DFT results

compound, space group, system, method, remark, result, expt.
8H-silicon carbide, #186, uniaxially strained by -1% along [11̄00], Vashishta (force field), -, strain energy per atom 1.084 meV/atom; σ_uniaxial (tensile > 0) -3.360 GPa, -
ordered Zr₀.₅Ti₀.₅O₂, #119, -, DFT-PBE, -, effective mass of electrons 0.78 m₀, -
Al₃ScO₆, #146, -, DFT (r2SCAN), -, effective mass of electrons 2.62 m₀, -
NaBe2BO3F2, R32, at 5 GPa, DFT-PBEsol, -, atomic volume 8.7 Å³ per atom, NaBe2BO3F2 (C2) at ambient pressure: volume 10.66 Å³/atom (diffraction)
bct Sn, I4/mmm, -2.4% uniaxial strain along [100], AM05, -, atomic volume 26.0 Å³ per atom, unstrained Sn (I4/mmm): volume 29.51 Å³/atom (diffraction)
SnMg₄S₃Te₂, #107, -, DFT (LDA), -, ρ_calc 4.344 g cm⁻³; nearest-neighbor distance averaged over all atoms 2.603 angstrom; unit-cell parameter a 3.948 angstrom; unit cell dimension c 27.83 angstrom; mean Mg-site bond distance (CN = 6) 2.791 angstrom, -
YSc₂N₃, #164, -, DFT (LDA), doubtful: it includes the strain energy of another functional's geometry, E_f -2.47 eV/atom, -
Pb6S5Se, C2/m, -, revTPSS, doubtful, effective mass of electrons 0.14 m₀, -